{"compound": "Al₂BAs₃", "space_group": "I4̄m2", "system": "+1.5% biaxial strain in the (001) plane", "method": "DSH", "theoretical direct band gap [eV]": 1.540}
{"compound": "InSn", "space_group": "P4/mmm", "system": "-1% uniaxial strain along [100]", "method": "LDA", "remark": "doubtful: the k-mesh, or the interpolation on it, may be too coarse", "volume [A^3/atom]": 25.4}
{"compound": "Sc₄Sb₃As", "space_group": "Pm3̄m", "method": "PBEsol", "volume [A^3/atom]": 23.4}
{"compound": "ZrMn2O6", "space_group": "P-31m", "system": "at 7.5 GPa", "method": "MACE-MPA-0 (machine-learned potential)", "remark": "not the ground state", "volume [A^3/atom]": 10.5}
{"compound": "Zn₂SiO₄", "space_group": "I4̄2m", "method": "rigid-ion Morse (force field)", "volume [A^3/atom]": 12.3, "measured": "Zn2SiO4 (R-3): volume = 12.42 Å³/atom (diffraction)"}
{"compound": "PdSnTe", "space_group": "F4̄3m", "method": "AM05", "remark": "without LO-TO splitting", "highest Γ-point phonon frequency [cm^-1]": 123}
{"compound": "KNaZr₂O₆", "space_group": "Cm", "method": "SevenNet-0 (machine-learned potential)", "remark": "doubtful: the cell is unstable against strain in DFT", "incompressibility [GPa]": 71}
{"compound": "Pt₅Cu", "space_group": "P6̄2m", "method": "PET-OMat-S (machine-learned potential)", "isotropic shear modulus μ (Hill approximation) [GPa]": 45.68, "Young's modulus E in the Hill approximation [GPa]": 128.1, "elastic stiffness c11 [GPa]": 304.6, "elastic stiffness c12 [GPa]": 194.6, "elastic stiffness c13 [GPa]": 169.1, "elastic stiffness c33 [GPa]": 300.7}
{"compound": "γ-MoC", "method": "LDA", "volume [A^3/atom]": 10.0}
{"compound": "Ag₄IrCu", "space_group": "I422", "method": "PBEsol", "lowest zone-centre optic mode frequency (negative when imaginary) [cm^-1]": 39.77}
{"compound": "PbSbO2F", "space_group": "P21/m", "method": "HSE06", "volume [A^3/atom]": 18.9}
{"compound": "In₆P₅As", "space_group": "C222", "method": "PBEsol", "ΔH_f [eV per atom]": -0.21}